DFT results

With evGW0@r2SCAN, we obtain for rhombohedral BaBi<sub>2</sub>O<sub>4</sub> [R-3m] a computed bandgap energy of 3.39 eV.

Calculations on tetragonal RuPb<sub>2</sub> [I4/mcm] (at p = 6 GPa) with PBEsol+DMFT yield a computed bandgap energy of 0.00 eV.

In experiments on CdZn3O4 (alloy, P63mc), the band gap is 2.46 eV (film, near-band-edge luminescence). With HSE06, we obtain for tetragonal CdZn<sub>3</sub>O<sub>4</sub> [P-4m2] ([001] axis strained uniaxially by -0.5%) a computed bandgap energy of 1.83 eV.

With HSE06, we obtain for Sc5InN6 [Pmmm] a computed bandgap energy of 1.49 eV.